| Formula | Space group | Case | Theory | Result | lab value |
|---|---|---|---|---|---|
| EuAu2Ge2 | I4/mmm | - | r2SCAN meta-GGA | energy of formation -0.54 eV/atom | - |
| Co₂Ge₃S₃ | R-3, #148 | - | r2SCAN meta-GGA | centre of the filled Co d states -2.44 eV | - |
| NaZn₄Sb₃ | P6₃/mmc, #194 | - | r2SCAN meta-GGA | volume 24.8 Å³/atom | volume 24.94 Å³/atom (295 K, diffraction) |
| GdGaAl | P-6m2, #187 | compare: mixture | PBEsol against the same mixture | energy in PBEsol above the mixture of its competing phases 18 meV per atom | - |